First-principles data

Calculations on O6Pb2ScTa (Amm2, no. 38) (-0.5% uniaxial strain along [001]) with PBEsol0 yield a calculated direct gap E_g,dir of 4.484 eV.
Calculations on Ge3Si (P-3m1) (+2% biaxial strain in the (11-20) plane, other dimensions held) with Tersoff (force field) yield a lowest optical phonon frequency at Γ (imaginary shown as negative) of 73.65 cm-1.
Calculations on CuIn2LiS4 (I-4, no. 82) with GGA-PBE yield a lowest optical phonon frequency at Γ (imaginary shown as negative) of 76.08 cm-1.
With BLYP+D3, we obtain for Cd2ZnTe3 (Cm) a cell volume per atom of 33.8 Å3/atom.
With GGA-PBE, we obtain for O3W (Im-3, no. 204) a calculated direct gap E_g,dir of 0.607 eV. As measured, O3W (P21/c) has a smallest direct gap of 3.5 eV (direct optical gap, photoelectrochemical).
Calculations on AgAsBa (P6_3/mmc, no. 194) with r²SCAN yield a cell volume per atom of 28.0 Å3/atom. Experimentally, AgAsBa (P63/mmc) has a volume of 27.32 Å³/atom (diffraction).
With PBEsol+D3, we obtain for ordered Mg0.5Zn0.5O (P3m1, no. 156) (+2% biaxial strain in the (0001) plane, other dimensions held) an E_strained − E_unstrained of 9.619 meV per atom and a direction-averaged in-plane stress σ_ip (positive for tension) of 5.963 GPa.
With GGA-PBEsol, we obtain for ScInN2 (R-3m) (+1% biaxial strain in the (10-10) plane) a calculated direct gap E_g,dir of 2.115 eV.
Calculations on In4PAs2Sb (Cm) with GGA-PBEsol yield a lowest optical phonon frequency at Γ (imaginary shown as negative) of 35.88 cm-1.
Calculations on ordered Sn0.1Ge0.9 (R3m, no. 160) with AM05 yield a calculated bandgap of 0.00 eV. In experiments on Sn0.1Ge0.9 (alloy, Fd-3m), the smallest direct gap is 0.53 eV (film, 59 nm, 82 K, photovoltage spectroscopy).
Calculations on Ga2InNSb2 (P3m1, no. 156) with r2SCAN+SOC yield a DOS within ~0.2 eV of E_F of 0.238 states/eV per atom.
With PW91, we obtain for TiWRh4 (F-43m) a DOS within ~0.2 eV of E_F of 1.571 states/eV per atom.